* Au2AsCl [R3m], in the unit cell of Au2PCl: DFT-PBEsol mean distance to the closest neighbouring atom 2.365 angstrom, average of the 4 shortest interatomic distances from the As site 2.422 angstrom
* ThGa2 [P6/mmm], (0001)-plane biaxial strain: +1.5%: PET-OMat-S (machine-learned potential) lowest optical-branch frequency at the BZ center (negative for an imaginary mode) 27.91 cm-1
* rock-salt cesium chloride [Fm-3m], uniaxially strained by +1% along [111]: DFT-PBEsol average volume per atom 41 A^3/atom; vs measured: unstrained CsCl (Fm-3m): volume 43.24 Å³/atom (diffraction)
* Si6GeC5 [P31m], +2% equibiaxial strain in (0001), other strain components zero: PET-OMat-S (machine-learned potential) elastic strain energy 13.40 meV per atom, average in-plane stress (σxx + σyy)/2 (tensile > 0) 8.616 GPa